## In3CuAg4 in P3m1, -0.8% biaxial strain in the (11-20) plane
DFT-PBEsol results
volume per atom: 18.2 Å³/atom

## B19 TiPt in Pmma, +4.5% uniaxial strain along [010]
MEAM (force field) results
volume per atom: 16.0 Å³/atom
lab value: unstrained TiPt (Pm-3m): volume = 16.26 Å³/atom (diffraction)

## GeSb4S7 in P-3m1
rev-vdW-DF2 results
me*: 0.20 m_e

## Sn5Zn2Se3Te4 in Imm2
DFT-PBEsol results
cell parameter a: 4.169 Å
b-axis lattice constant: 6.080 Å
lattice constant c: 29.53 Å
density ρ: 6.530 g/cm3
mean nearest-neighbour (NN) spacing: 2.892 Å

## Bi2O2Se (bismuth oxyselenide) in I4/mmm, +1.5% uniaxial strain along [100]
hybrid DFT (HSE06) results
lattice constant c: 12.21 Å
density ρ: 9.496 g/cm3
mean nearest-neighbour (NN) spacing: 2.500 Å
shortest Se nearest-neighbour distance: 3.292 Å
distance from Se to its farthest first-shell neighbor: 3.933 Å
mean lateral strain ε_lat: -0.444 %
lab value: unstrained Bi2O2Se (tetragonal layered, I4/mmm): a = 3.88, c = 12.16 Å

## Sc3YSb3Te in Imma
OFR2 results
DOS near EF (about ±0.4 eV): 0.370 states/eV per atom

## NiTa2Br12 in P-1
rVV10 results
remark: doubtful
directionally averaged hole effective mass (harmonic mean): 1.248 m_e

## AlIn2SbAs2 in Imm2
PET-OMat-S (machine-learned potential) results
volume per atom: 29.7 Å³/atom

## PbCaP2O8 in C2/c
MACE-MPA-0+D3(BJ) (machine-learned potential) results
bulk modulus K: 63 GPa

## Pt3IrGe4 in C2/m
hybrid DFT (HSE06) results
calculated bandgap: 0.00 eV

## Al2GaIn2BAs6 in P1, Cm order with 30% unlike pairs
PET-OMAD-S+D3(BJ) (machine-learned potential) results
volume per atom: 22.0 Å³/atom

## YMg2AsO6 in R3, R3 order with 46% unlike pairs
mBEEF results
calculated bandgap: 4.34 eV

## Co2B in I4/mcm, -1% uniaxial strain along [110]
PET-OMat-S (machine-learned potential) results
volume per atom: 8.6 Å³/atom
lab value: unstrained Co2B (I4/mcm): volume = 8.85 Å³/atom (diffraction)

## Cu3Ni2Zr in P6/mmm
DFT (LDA) results
remark: doubtful: it includes the strain energy of another functional's geometry
E_form: -0.19 eV per atom

## GaTi4C2Se in P-6m2
HSEsol results
calculated bandgap: 0.00 eV

## Mg2TeSO8 in P-4m2
DFT-PBEsol results
me*: 1.04 m_e

## Nb3VC3 in R3m
MACE-MPA-0 (machine-learned potential) results
lowest optical phonon frequency at Γ (imaginary shown as negative): 88.43 cm-1

## Al5Ni4Rh in P3m1, at 2 GPa
CHGNet 0.3.0 (machine-learned potential) results
volume per atom: 13.1 Å³/atom

## B2 RuV
DFT-PBEsol results
DOS near EF (about ±0.2 eV): 1.609 states/eV per atom
⟨vF⟩: 3.088 10⁵ m/s
shear modulus (VRH average): 84.91 GPa
Hill Young's modulus EH: 231.0 GPa
c11: 355.1 GPa
c12: 236.0 GPa

## Mo4IrCoSi2 in P-4m2
hybrid DFT (HSE06) results
E_form: -0.14 eV per atom

## HfCrF6 in I4/mmm, spins alternating (101) planes
SCAN+rVV10 results
remark: doubtful: it includes the strain energy of another functional's geometry
total energy with respect to the ferromagnetically initialized calculation: -0.79 meV per Cr atom

## C2H6Cl2SO in P21
r2SCAN+D3(BJ) results
volume per atom: 12.7 Å³/atom

## Si24H56BiI9N4 in P-1
hybrid DFT (HSE06) results
calculated lowest direct bandgap: 3.038 eV

## SnCaCl6 in R-3, on the lattice of CaTiCl6
DFT (LDA) results
c33: 69.42 GPa
c44: 24.32 GPa
isotropic Poisson ratio (VRH): 0.339
polycrystalline longitudinal sound velocity: 4.786 km s⁻¹
S-wave velocity of the polycrystalline material: 2.360 km s⁻¹
θD from the mean sound velocity: 279.5 K

## MgHg2Te3 in I4/mmm
HSEsol results
DOS near EF (about ±0.2 eV): 0.283 states/eV per atom

## alpha-manganese sulfate, +4.5% shear strain between [010] and [100]
DFT (r2SCAN) results
me*: 1.67 m_e

## Na3SbTe4 in Cmmm
DFT (r2SCAN) results
density ρ: 4.734 g/cm3
mean nearest-neighbour (NN) spacing: 3.103 Å
cell parameter a: 10.27 Å
b-axis lattice constant: 12.71 Å
lattice constant c: 3.767 Å
average Na-site bond length (6 nearest neighbors): 3.236 Å

## Pt3Co2IrMo2 in Pmm2
optB86b-vdW results
remark: doubtful: it includes the strain energy of another functional's geometry
E_form: -0.15 eV per atom

## Cd3PdPt2LaCa2 in Amm2
vdW-DF-cx results
DOS near EF (about ±0.2 eV): 0.487 states/eV per atom

## PtRhSr2Si2 in P-4m2, on the lattice of Sr2RhCoSi2
hybrid DFT (HSE06) results
calculated bandgap: 0.00 eV

## Cr2Cu2Ba2TeS5 in Pm
WC results
largest local spin magnetic moment μ_spin: 3.203 μB

## NbTaScYO8 in P2, +1% uniaxial strain along [100]
DFT (r2SCAN) results
strain energy: 0.650 meV per atom
uniaxial stress (tension positive): 1.745 GPa